Simulation summary

Sn2S3Se (P3m1), +3% biaxial strain in the (0001) plane by HSE06@PBE -> calculated lowest direct band-gap energy E_dir 1.754 eV
ZrO2 (P3121), on the lattice of TiO2 by AM05+U -> calculated lowest direct band-gap energy E_dir 5.060 eV [lab value: unstrained ZrO2 (monoclinic, P21/c): smallest direct gap 5.3 eV (electron energy loss spectroscopy)]
tetragonal Sr2Ca2AsBiO (I4mm), (110) biaxial strain, ε = +1.5% by HSE -> calculated lowest direct band-gap energy E_dir 1.640 eV, median energy of optical transitions 4.395 eV
hexaiodobenzene (C6I6), (001) biaxial strain, ε = -0.75% by HSE06+D3 -> calculated lowest direct band-gap energy E_dir 2.161 eV